Simulation summary

* ordered Ga₀.₅Al₀.₅N (space group Pmn2₁, orthorhombic), 4 GPa: PBEsol minimum optical phonon frequency ω_min at the Γ point (imaginary modes negative) 155.7 1/cm, mean electronic dielectric constant ε∞ 5.068, n_avg (long-wavelength limit, mean over directions) 2.251; vs measured: Ga0.5Al0.5N (alloy, P63mc): electronic permittivity 4.4 (film, in the basal plane, infrared ellipsometry)
* KFe2BiAs (space group I4mm), +2.25% biaxial strain in the (100) plane: WC density of states within about 0.2 eV of the Fermi energy 0.456 states/eV per atom, spin polarization near the Fermi level 9.08 %, highest spin moment of any atom 2.128 μB, average of the two in-plane principal stresses (tension taken as positive) 0.116 GPa